Simulation summary

Crystal	Space group	Case	Theory	Remark	Result	lab value
C2 Ge1 Si1 (11-20) surface	#160	6.3 Å film	PBE	-	workfunction 4.7 eV	-
C1 Nb2 Si1 (110) surface	#123	7.3 Å film	PBE	-	surface energy γ 0.4 J/m^2	-
MgZnCd2O4 (magnesium zinc cadmium oxide)	#38	-	MACE-MPA-0 (machine-learned potential)	-	formation enthalpy -1.6 eV per atom	-
GaTe	-	neutral Ga-on-Te antisite in a sheet, 36-atom cell	HSEsol	doubtful: the step to a band edge, which was taken from another method's bands, may not hold here	conduction band minimum below the vacuum level 5.0 eV	-
B1 N1	#187	isolated sheet, 4 layers	rev-vdW-DF2	-	calculated minimum direct band gap 4.407 eV	B1 N1 (hexagonal (layered), P63/mmc): smallest direct gap = 6.42 eV (film, 300 K, photocurrent excitation spectroscopy)
CdZnO2	Pmn21	(100) surface, 8.5 Å film	PBEsol	-	ionization energy 5.8 eV	-
2H-WTe2	#194	isolated sheet, 2 layers	vdW-DF-cx	-	ionization energy 4.8 eV	-
GaAl3PSb3	Cm	(010) surface, 10.6 Å film	HSE06	-	calculated minimum direct band gap 1.448 eV	-
tetragonal SnO	-	neutral Sn vacancy, 32-atom cell, Sn-rich	PET-MAD-S 1.6 (machine-learned potential)	doubtful: it includes the strain energy of another functional's geometry	E_form 2.5 eV	-
Hf2TaNb2N5	Imm2	-	SevenNet-0 (machine-learned potential)	-	volume per atom 11 Å³ per atom	-
Ge1 Mo1 Si3 W1	#38	neutral Ge vacancy, 36-atom cell	r2SCAN	-	DOS within ~0.4 eV of EF 0.287 states/eV per atom	-
TaNbTe8 (tantalum niobium telluride)	#89	-	r2SCAN	-	formation enthalpy -0.3 eV per atom	-
RuPt4 intermetallic	#139	(110) surface plane, 7.8 Å film	PBEsol	-	workfunction 5.6 eV	-
Se1 Te4 Zn5 (11-20) surface	#160	8.5 Å film	PBEsol	-	conduction band minimum below the vacuum level 3.5 eV	-
Mg2Ni3P	R-3m	-	PBE	-	a-axis lattice constant 4.989 Å; c 10.85 Å	a = 4.971, c = 10.961 Å (X-ray diffraction)
TaNbC2 (tantalum niobium carbide)	#166	Si on the C site, 1 in 14	r2SCAN	-	DOS within ~0.4 eV of EF 0.315 states/eV per atom	-